We ran r²SCAN+rVV10 on C10H6Cl2N2S2 [P-1, triclinic] and found that its shear modulus is 6.4 GPa, its Young's modulus is 16.6 GPa, its Poisson ratio is 0.30, its density is 1.79 g/cm³, its hydrostatic bulk modulus is 12.5 GPa and its universal anisotropy index is 2.4.
We ran r²SCAN on Tb2Ni2In [Cmmm] and found that its shear modulus is 38.1 GPa, its Young's modulus is 99.3 GPa, its Poisson ratio is 0.30, its density is 9.00 g/cm³, its hydrostatic bulk modulus is 84.1 GPa and its universal anisotropy index is 0.87.
Measurements on CaGa2P2 (hexagonal, P63/mmc) find a density of 3.853 g/cm³ (single crystal, 200 K, X-ray density). We ran r²SCAN on CaGa2P2 [R-3m, rhombohedral] and found that its shear modulus is 52.4 GPa, its Young's modulus is 126 GPa, its Poisson ratio is 0.20, its density is 3.83 g/cm³, its hydrostatic bulk modulus is 71.1 GPa and its universal anisotropy index is 0.48.
When La3Cu4Zn7 [C2/m, monoclinic] is calculated with r²SCAN, the shear modulus is 28.6 GPa, the Young's modulus is 76.5 GPa, the Poisson ratio is 0.34, the density is 7.32 g/cm³, the hydrostatic bulk modulus is 78.2 GPa and the universal anisotropy index is 0.38.
We ran r²SCAN+U+rVV10 on C6H10CoN2O8 [C2/c, monoclinic] and found that its shear modulus is 10.1 GPa, its Young's modulus is 27.4 GPa, its Poisson ratio is 0.36, its density is 2.00 g/cm³, its hydrostatic bulk modulus is 29.9 GPa and its universal anisotropy index is 6.8.
When YSc3Ni2 [Pmc21, orthorhombic] is calculated with r²SCAN, the shear modulus is 27.1 GPa, the Young's modulus is 72.3 GPa, the Poisson ratio is 0.34, the density is 4.60 g/cm³, the hydrostatic bulk modulus is 73.4 GPa and the universal anisotropy index is 0.28.
We ran r²SCAN on Ba4Sr3Zn [P4/mmm] and found that its shear modulus is 7.0 GPa, its Young's modulus is 17.7 GPa, its Poisson ratio is 0.26, its density is 3.35 g/cm³, its hydrostatic bulk modulus is 12.2 GPa and its universal anisotropy index is 3.0.
We ran r²SCAN on YNiRuGe2 [I-4m2] and found that its shear modulus is 71.8 GPa, its Young's modulus is 184 GPa, its Poisson ratio is 0.28, its density is 7.84 g/cm³, its hydrostatic bulk modulus is 140 GPa and its universal anisotropy index is 0.22.
We ran r²SCAN on Cu2CrTi3S8 [R-3m, rhombohedral] and found that its shear modulus is 42.3 GPa, its Young's modulus is 111 GPa, its Poisson ratio is 0.31, its density is 3.90 g/cm³, its hydrostatic bulk modulus is 97.3 GPa and its universal anisotropy index is 0.13.
We ran r²SCAN on WFeB2 [Amm2, orthorhombic] and found that its shear modulus is 172 GPa, its Young's modulus is 428 GPa, its Poisson ratio is 0.25, its density is 11.6 g/cm³, its hydrostatic bulk modulus is 278 GPa and its universal anisotropy index is 0.41.
When KMnH2BP2O9 [P21/c, monoclinic] is calculated with r²SCAN+U, the shear modulus is 24.3 GPa, the Young's modulus is 63.3 GPa, the Poisson ratio is 0.30, the density is 2.79 g/cm³, the hydrostatic bulk modulus is 49.2 GPa and the universal anisotropy index is 0.89.
We ran r²SCAN on Sr8In2P [C2/m, monoclinic] and found that its shear modulus is 8.8 GPa, its Young's modulus is 22.6 GPa, its Poisson ratio is 0.28, its density is 3.24 g/cm³, its hydrostatic bulk modulus is 16.6 GPa and its universal anisotropy index is 1.7.
In the lab, Bi2Ga4O9 (Pbam) shows a bulk modulus of 102 GPa (synchrotron powder XRD in diamond anvil cell). When Bi2Ga4O9 [Pbam, orthorhombic] is calculated with r²SCAN, the shear modulus is 57.4 GPa, the Young's modulus is 145 GPa, the Poisson ratio is 0.27, the density is 7.14 g/cm³, the hydrostatic bulk modulus is 103 GPa and the universal anisotropy index is 0.43.
We ran r²SCAN on Y5Ir3 [P4/ncc, tetragonal] and found that its shear modulus is 30.2 GPa, its Young's modulus is 81.5 GPa, its Poisson ratio is 0.35, its density is 8.97 g/cm³, its hydrostatic bulk modulus is 88.5 GPa and its universal anisotropy index is 0.23.
Experiment gives ZnS (P63mc) a shear modulus of 33.3 GPa (single crystal), a Young's modulus of 87.3 GPa (single crystal), a Poisson's ratio of 0.31 (single crystal), a density of 4.09 g/cm³ (wurtzite 2H, X-ray density) and a bulk modulus of 76.4 GPa (single crystal). When wurtzite ZnS is calculated with r²SCAN, the shear modulus is 35.3 GPa, the Young's modulus is 92.0 GPa, the Poisson ratio is 0.30, the density is 4.13 g/cm³, the hydrostatic bulk modulus is 78.1 GPa and the universal anisotropy index is 0.22.
We ran r²SCAN on Sr3Sn2 [P43212, tetragonal] and found that its shear modulus is 18.3 GPa, its Young's modulus is 46.1 GPa, its Poisson ratio is 0.26, its density is 4.70 g/cm³, its hydrostatic bulk modulus is 31.9 GPa and its universal anisotropy index is 0.71.